DFT-r2SCAN run on cubic GdB6 [Pm-3m, no. 221] finished: highest magnetic moment on any atom = 6.97 Bohr magnetons, magnetisation μ0M = 0.00 T, magnitude of the spin polarisation P at the Fermi energy = 0.0 %, E(lowest non-FM order) − E(FM) = -15 meV per magnetic atom [lab value: ordered moment 6.9 μB (for Gd, neutron diffraction)]
DFT-PBE run on trigonal VCrLiCl6 [P-31c, no. 163] finished: highest magnetic moment on any atom = 3.13 Bohr magnetons, magnetisation μ0M = 0.39 T, E(lowest non-FM order) − E(FM) = 37 meV per magnetic atom
r2SCAN+rVV10 run on tetragonal CoNiTlSe2 [I-4m2, no. 119] finished: highest magnetic moment on any atom = 1.97 Bohr magnetons, magnetisation μ0M = 0.00 T, magnitude of the spin polarisation P at the Fermi energy = 0.0 %, E(lowest non-FM order) − E(FM) = -12 meV per magnetic atom
r2SCAN+U+rVV10 run on monoclinic FeOHBr [C2/m, no. 12] finished: highest magnetic moment on any atom = 3.43 Bohr magnetons, magnetisation μ0M = 0.00 T, E(lowest non-FM order) − E(FM) = -4 meV per magnetic atom
DFT-PBE run on tetragonal WFe2O6 [P4_2/mnm, no. 136] finished: highest magnetic moment on any atom = 3.53 Bohr magnetons, magnetisation μ0M = 0.00 T, E(lowest non-FM order) − E(FM) = -275 meV per magnetic atom
DFT-PBE run on tetragonal Pb3Ba5O [I4/mcm, no. 140] finished: highest magnetic moment on any atom = 0.16 Bohr magnetons, magnetisation μ0M = 0.03 T, magnitude of the spin polarisation P at the Fermi energy = 15 %, E(lowest non-FM order) − E(FM) = 4 meV per magnetic atom
r2SCAN+U run on tetragonal CrMgRb2F6 [P4/mmm, no. 123] finished: highest magnetic moment on any atom = 3.17 Bohr magnetons, magnetisation μ0M = 0.00 T, E(lowest non-FM order) − E(FM) = -5 meV per magnetic atom
DFT-r2SCAN run on tetragonal Mn2NaAsS [P4mm, no. 99] finished: highest magnetic moment on any atom = 3.89 Bohr magnetons, magnetisation μ0M = 0.00 T, E(lowest non-FM order) − E(FM) = -501 meV per magnetic atom